When InGaO3 [R3c] is calculated with DFT (PBEsol), the volume per atom is 11 Å³ per atom. In experiments on InGaO3 (P63/mmc), the volume is 11.42 Å³/atom (diffraction).
When a neutral Hf vacancy (site 1 of 2) in Hf3SnS8 [P-3m1] (36-atom cell, from the pure elements) is calculated with PBE+D3(BJ), the E_form is 7.3 eV.
When δ-TiH2 (111) [#225] (10.2 Å thick) is calculated with DFT (PBEsol), the electronic density of states near the Fermi level (within about 0.2 eV) is 0.755 states/eV per atom.
We ran DFT (r2SCAN) on a neutral vacancy on the sodium sublattice (VNa) in Na2FBr [#166] (vs. pure elements, 52 atoms/cell) and found that its E_form is 3.8 eV.
We ran HSE06@PBE on a neutral O vacancy (next to 1 Hf and 1 Zr) in HfZr3O8 [I-42m] (24-atom cell) and found that its computed widest band gap in the vicinity of the Fermi level is 3.390 eV and its computed ε(lowest unoccupied) − ε(highest occupied) is 1.818 eV.
We ran hybrid DFT (HSE06) on a nitrogen dopant on a sulfur site (NS) (next to 3 Ti) in TiSnS4 [#164] (biaxial ε∥ = -0.8% on (0001), doping level 1/16) and found that its computed widest band gap in the vicinity of the Fermi level is 0.652 eV, its computed ε(lowest unoccupied) − ε(highest occupied) is 0.409 eV, its net spin magnetization integrated over the cell is 1 Bohr magnetons and its highest spin magnetic moment among all atomic sites is 0.334 Bohr magnetons.
When InGaAlAs3 [#44] is calculated with PET-OMat-S (machine-learned potential), the ΔEf is -0.3 eV per atom.
When the (010) surface of β-Ag2Te [P21/c] (4.4 Å film) is calculated with DFT (LDA), the electron affinity is 4.2 eV.
We ran MACE-MPA-0 (machine-learned potential) on Sr2CuO3 (001) [#71] (12.7 Å thick) and found that its surface energy per unit area is 0.5 J/m².
We ran PBE+D3(BJ) on Hf3ZrP4I4 [#156] and found that its mass per unit volume is 6.646 g/cc, its ⟨dNN⟩ is 2.679 Å, its unit-cell edge length a is 7.622 Å, its lattice parameter c is 6.248 Å, its average bond length from Zr to its 3 closest atoms is 2.527 Å and its average bond length from Hf to its 3 closest atoms is 2.515 Å.
We ran PBE+D3 on a 2D form of GeP [#12] (2L) and found that its ionisation energy is 5.1 eV.
We ran PBE+rVV10L on the (0001) surface of ilmenite-type MgGeO3 [R-3] (4.6 Å film) and found that its ionisation energy is 5.0 eV.
We ran DFT (r2SCAN) on the (010) surface of NbW2SiGe5 [Cm] (9.3 Å film) and found that its E_vac − EF is 4.3 eV.
When the (11-20) surface of GaAlB2N4 [P3m1] (4.3 Å film) is calculated with DFT (PBEsol), the surface energy per unit area is 1.4 J/m².
When 3R-WS2 is calculated with LDA (VWN), the computed lowest direct band-gap energy E_dir is 1.907 eV. When WS2 (R3m) is measured, the smallest direct gap is 2.06 eV (3R, 77 K, A exciton transition energy, exciton binding not added).
We ran DFT (PBEsol) on the (11-20) surface of Ga2AsBi [R3m] (6.4 Å film) and found that its computed Eg is 0.0 eV.
When Pd substituting for Ru in RuNiAl2 [P4/mmm] (25% Pd) is calculated with DFT (LDA), the electronic density of states near the Fermi level (within about 0.4 eV) is 0.335 states/eV per atom.
When ordered PbTe0.75Se0.25 [#221] is calculated with GFN1-xTB (tight binding), the volume per atom is 29 Å³ per atom.
When MgSn2ZnO4 [Cmmm] is calculated with r2SCAN+rVV10, the electronic density of states near the Fermi level (within about 0.4 eV) is 0.131 states/eV per atom.
When YSc7N8 [R-3m] is calculated with DFT (LDA) (remark: doubtful: it includes the strain energy of another functional's geometry), the ΔEf is -2.3 eV per atom.
When WNbO4 (010) [#65] (14.1 Å thick) is calculated with DFT (PBE), the electronic density of states near the Fermi level (within about 0.2 eV) is 0.474 states/eV per atom.
We ran BLYP+SOC on W (110) (11.2 Å thick) and found that its electronic density of states near the Fermi level (within about 0.2 eV) is 0.667 states/eV per atom.
We ran r2SCAN+D3(BJ) on a 2D form of HfSSe [#11] (number of layers: 1) and found that its ionisation energy is 6.2 eV.
We ran DFT (PBE) on the (001) surface of CoNiGeSi [P21] (9.0 Å film) and found that its electronic density of states near the Fermi level (within about 0.2 eV) is 0.654 states/eV per atom.
We ran HSEsol on the (100) surface of anatase (TiO2) (5.7 Å thick) and found that its computed lowest direct band-gap energy E_dir is 4.094 eV. When bulk TiO2 (anatase, I41/amd) is measured, the smallest direct gap is 3.98 eV (experiment quoted from earlier work).
When a neutral Cd vacancy (site 5 of 6) in Cd3SSe2 [Cm] (24-atom cell) is calculated with DFT (PBEsol) (remark: doubtful: the moment doesn't fit the electron count, so bands are partly filled on this k-mesh), the net spin magnetization integrated over the cell is 0.555 Bohr magnetons and the highest spin magnetic moment among all atomic sites is 0.116 Bohr magnetons.
We ran r2SCAN+rVV10 on a sheet of Tl2O [R-3m] (4 layers) and found that its CBM effective mass is 0.33 m_e.
We ran DFT (r2SCAN) on a neutral phosphorus antisite on the gallium site (PGa) (site 2 of 2) in ordered Ga0.75Al0.25P [#115] (32-site supercell) (remark: doubtful) and found that its net spin magnetization integrated over the cell is 0.222 Bohr magnetons and its highest spin magnetic moment among all atomic sites is 0.029 Bohr magnetons.
We ran LDA+U on MgZnAl4O8 [#216] and found that its harmonic mean of the directional hole effective masses is 2.145 m_e and its ZnAl2O4–MgAl2O4 mixing energy (Fd-3m endmembers as reference) is -1.571 meV atom⁻¹.
When a 2D form of InSe [#160] (2L) is calculated with r2SCAN+rVV10, the ionisation energy is 5.9 eV.
We ran DFT (r2SCAN) on a cadmium dopant on a lithium site (CdLi) in RbLi2H3 [#164] (1-in-8 replacement) and found that its unit-cell edge length a is 3.332 Å and its lattice parameter c is 8.539 Å.
When Fe3Pt3Sb2As [#174] is calculated with DFT (PBE), the electronic density of states near the Fermi level (within about 0.4 eV) is 1.014 states/eV per atom, the degree of spin polarisation around EF is -55.98 % and the highest spin magnetic moment among all atomic sites is 2.660 Bohr magnetons.